Simulation summary

dhcp aluminum (P63/mmc, hexagonal)
functional: r2SCAN meta-GGA
average volume per atom: 16.0 Å^3/atom
measured: Al (Fm-3m): volume = 16.41 Å³/atom (diffraction)

indium monosulfide (P63/mmc, hexagonal), isolated sheet, 1-layer slab
functional: HSE06@PBE
CBM depth below vacuum: 4.22 eV

Ti4NbAl2C3 (R3m, rhombohedral), S substituting for C (site 1 of 3), 1 of 12 replaced
functional: DFT (PBEsol)
lattice constant a: 3.077 angstrom
lattice parameter c: 48.62 angstrom
⟨d⟩ from the doped site to its 6 NNs: 2.281 angstrom
ΔV/V (per-atom volumes): 1.755 %

MoReS4 (C2/m)
functional: r2SCAN+D3(BJ)-ATM
density of electronic states g(E) within roughly 0.4 eV on either side of the Fermi level: 0.393 states/eV per atom

molybdenum trioxide-II (P21/m, monoclinic)
functional: PBE0@PBE
calculated minimum direct band gap: 4.964 eV
measured: MoO3 (orthorhombic alpha-MoO3, Pnma): smallest direct gap = 3.2 eV (nanostructure, diffuse reflectance spectroscopy)

Li2NbBiO6 (R-3, rhombohedral), (11-20) surface plane, 5.2 Å thick film
functional: DFT (PBEsol)
average nearest-neighbor distance: 1.940 angstrom
film thickness (nucleus to nucleus): 4.721 angstrom
separation of the closest pair of atoms: 1.762 angstrom

HfWO5 (Pmma, orthorhombic), Nb substituting for W, 1 of 4 replaced
functional: DFT (PBEsol)
remark: doubtful
substitutional energy: -0.46 eV

SnSSe (Cm), sheet, 2 layers
functional: PBEsol+D3(BJ)
cleavage energy Ecl: 0.63 J m⁻²

zincblende aluminum phosphide, (110) surface plane, 7.8 Å thick film
functional: DFT-LDA
remark: doubtful: it includes the strain energy of another functional's geometry
surface energy σ: 1.06 J m⁻²

GdH3O3 (P63/m, hexagonal), (0001) surface plane, 9.1 Å thick film
functional: DFT (PBE)
film thickness (nucleus to nucleus): 8.694 angstrom
separation of the closest pair of atoms: 0.971 angstrom

SnPt2S6 (P-31m, trigonal), isolated sheet, 2 layers thick
functional: PBE+D3(BJ)
cleavage energy Ecl: 0.38 J m⁻²

Ag2CO3 (P21/m), (001) surface, 9.8 Å film
functional: DFT (PBEsol)
average nearest-neighbor distance: 1.562 angstrom
film thickness (nucleus to nucleus): 8.712 angstrom
separation of the closest pair of atoms: 1.275 angstrom

orthorhombic germanium monosulfide (Pnma, orthorhombic), isolated sheet, 2 layers thick
functional: rVV10
ionization potential: 5.13 eV
measured: GeS (orthorhombic (GeS-type, Pnma)): ionisation energy = 5.7 eV (photoemission)

NaIn2 (P6/mmm), (10-11) surface, 13.8 Å film
functional: r2SCAN meta-GGA
remark: doubtful: it includes the strain energy of another functional's geometry
surface energy σ: 0.40 J m⁻²

AlWCN (P3m1, trigonal), (11-20) surface plane, 4.7 Å thick film
functional: DFT (PBE)
density of electronic states g(E) within roughly 0.2 eV on either side of the Fermi level: 0.433 states/eV per atom

WMoSe4 (Pmma, orthorhombic), isolated sheet, 1-layer slab
functional: DFT-LDA
calculated band gap Eg: 1.59 eV
measured: Mo0.5W0.5Se2 (monolayer, P63/mmc): optical gap = 1.57 eV (monolayer, 300 K, photoluminescence)